First-principles data

compound & space group & system & theory & result & lab value \\
\hline
Bi6Se4S2Te3 & P-1 & - & rev-vdW-DF2 & calculated smallest direct gap 0.691 eV & - \\
hexagonal silicon dioxide & P6$_3$22 & - & mBJ & calculated smallest direct gap 9.092 eV & SiO2 (P42/mnm): optical gap = 8.75 eV (single crystal, 290 K, optical absorption threshold) \\
Ca4GeTe2S3 & C2 & - & rev-vdW-DF2 & calculated smallest direct gap 1.915 eV & - \\
monoclinic Pb$_4$Bi$_4$Se$_5$Te$_5$ & Pm & - & HSE06@PBE & calculated smallest direct gap 1.025 eV & - \\
tetragonal ZnCd$_3$S$_4$ (zinc cadmium sulfide) & I$\bar{4}$2m & - & hybrid DFT (HSE06) & calculated smallest direct gap 2.322 eV & - \\
orthorhombic carbon dioxide & Pbcn & biaxial ε$_∥$ = -1.5%, (100) plane & HSE06+D3 & calculated smallest direct gap 8.369 eV & - \\
rhombohedral CdAlSbTe & R3m & - & HSE12 & calculated smallest direct gap 2.003 eV & - \\
orthorhombic bismuth indate & Pcca & - & hybrid DFT (HSE06) & calculated smallest direct gap 2.562 eV & - \\
rhombohedral Rb$_2$KCu$_3$Sb$_2$ (rubidium potassium copper antimonide) & R$\bar{3}$m & - & HSE12 & calculated smallest direct gap 2.084 eV; median energy of the optical transitions 4.066 eV & - \\
tetragonal Ba$_2$OsN$_2$ (barium osmium nitride) & I4/mmm & - & hybrid DFT (HSE06) & calculated smallest direct gap 1.039 eV & - \\
In2Al3PAs4 & Imm2 & +1% biaxial strain in the (001) plane & evGW@r²SCAN & calculated smallest direct gap 1.983 eV & - \\
trigonal CaBeSbH & P3m1 & - & HSEsol & calculated smallest direct gap 2.466 eV; hole mass (harmonic mean over directions) 0.431 m_e & - \\